Calculated properties

Al1 Ir1 Pd1 Zr1 in No. 216
functional: DFT (r2SCAN)
energy of formation: -0.91 eV per atom

Ge1 Si5 in No. 119
functional: TASK
calculated smallest direct gap: 1.017 eV

As1 Ga1 In3 N2 Sb1 in No. 8
functional: BEEF-vdW
energy of formation: 0.10 eV per atom

Ga2 N1 P1 in No. 26
functional: DFT (r2SCAN)
energy of formation: -0.41 eV per atom

Ge1 Pb1 Si1 in No. 12, at the lattice parameters of SnGeSi
functional: hybrid DFT (HSE06)
density of states within about 0.2 eV of the Fermi level: 0.033 states/eV per atom

Ca2 H4 Pt1 in No. 139
functional: LAK
hole mass (harmonic mean over directions): 0.390 m_e

BaIn4Bi2 in C2/m
functional: AM05
density of states within about 0.2 eV of the Fermi level: 0.492 states/eV per atom

Mg6 O8 Zr1 in No. 225
functional: DFT-PBEsol
mean electron mass: 0.36 electron masses

Cl6 Rb2 S1 in No. 225, at the lattice parameters of Rb2SeCl6
functional: DFT (r2SCAN)
calculated smallest direct gap: 2.574 eV

Cd1 Li1 P1 Te4 in No. 82, uniaxial strain ∥ [110]: -2.4%
functional: optB88-vdW
calculated smallest direct gap: 0.808 eV

Bi6 O8 S1 in No. 148
functional: DFT-PBEsol
bulk modulus: 33 GPa

InP (indium(III) phosphide), biaxial ε∥ = -0.75%, (110) plane
functional: DFT (r2SCAN)
remark: without LO-TO splitting
top optical phonon: 301 cm⁻¹
measured: unstrained InP (zinc blende (B3), F-43m): highest zone-centre phonon = 306.9 cm⁻¹ (confocal micro-Raman)

Pt1 S3 Se3 Ti2 in No. 156
functional: rVV10
remark: without LO-TO splitting
top optical phonon: 321 cm⁻¹

C1 N1 Nb1 Ti1 in No. 160, P = 7.5 GPa
functional: DFT (r2SCAN)
remark: without LO-TO splitting
top optical phonon: 683 cm⁻¹

h-BN in P63/mmc, +3.6% uniaxial strain along [1-100]
functional: r2SCAN+rVV10
mean transverse strain: -0.388 %

VIrAl2 in P4/mmm
functional: PET-OMAD-S (machine-learned potential)
elastic constant C44: 102.7 GPa
Poisson's ratio (Hill average): 0.413
longitudinal speed of sound in a polycrystal: 4.959 km/s
transverse speed of sound in a polycrystal: 1.911 km/s
elastic Debye temperature: 268.5 K

ZnAl2Se4 (zinc aluminum selenide) in No. 111
functional: EV93
mean electronic relative permittivity: 5.746
long-wavelength refractive index (mean over directions): 2.397
birefringence (extraordinary less ordinary index): -0.003

Cu2O (dicopper oxide) in No. 224, uniaxial strain ∥ [110]: +1.5%
functional: DFT-PBEsol
remark: without LO-TO splitting
top optical phonon: 655 cm⁻¹
measured: unstrained Cu2O (cuprite, Pn-3m): highest zone-centre phonon = 605 cm⁻¹ (single crystal, infrared reflectance with Kramers-Kronig transformation)

Ca1 O8 Sc4 Sr1 in No. 216, biaxial ε∥ = +0.75%, (110) plane
functional: hybrid DFT (HSE06)
density: 3.740 g/cm³
mean distance to the nearest neighbour: 2.152 Å
shortest distance from Sr to its first shell of neighbours: 2.307 Å
longest distance from Sr to its first shell of neighbours: 2.313 Å
strain normal to the (110) plane: -0.656 %

Li1 N1 Sn1 in No. 186
functional: DFT (r2SCAN)
energy of formation: -0.30 eV per atom

RbSi (rubidium monosilicide) in No. 156
functional: rev-vdW-DF2
energy of formation: 0.07 eV per atom

B2 Cr1 Mn1 in No. 38, at the lattice parameters of WCrB2
functional: DFT-PBEsol
density of states within about 0.2 eV of the Fermi level: 0.703 states/eV per atom
mean Fermi velocity: 2.415 10⁵ m/s
spin polarisation near the Fermi level: 21.43 %
largest spin moment on one atom: 2.115 μB

Ca3 O9 W2 in No. 166
functional: DFT (r2SCAN)
remark: doubtful
hole mass (harmonic mean over directions): 1.391 m_e

GaVO4 (gallium orthovanadate) in No. 82
functional: PET-MAD-S 1.6 (machine-learned potential)
remark: without LO-TO splitting
top optical phonon: 970 cm⁻¹